First-principles data

1. B2 LuAu [Pm-3m], compare: structure: RPBE V_RPBE 22.77 Å^3/atom, energy of formation E_f at the RPBE level -0.849 eV/atom; vs lab value: volume = 21.35 Å³/atom (diffraction)
2. CaMgNi2N2 [P-4m2]: r2SCAN meta-GGA magnetization M 0.33 μB per atom
3. intermetallic Li2BaPd2 [P4/mmm]: r2SCAN meta-GGA minimum over directions of the r2SCAN phonon-limited resistivity ρ at 300 K 7.90 μΩ-cm, r2SCAN electrical resistivity anisotropy ratio (max/min) 2.52, r2SCAN electron-phonon resistivity at 77 K in the Ziman approximation 2.33 μΩ-cm, phonon-limited temperature coefficient of resistivity α (r2SCAN, 300 K) 0.365 % per K, Drude mean free time of electrons at 300 K from the r2SCAN functional 25.9 fs, r2SCAN plasma frequency 3.78 eV
4. alpha-BiBr [C2/m]: r2SCAN+D4 volume 35.5 Å^3/atom; vs lab value: volume = 33.90 Å³/atom (diffraction)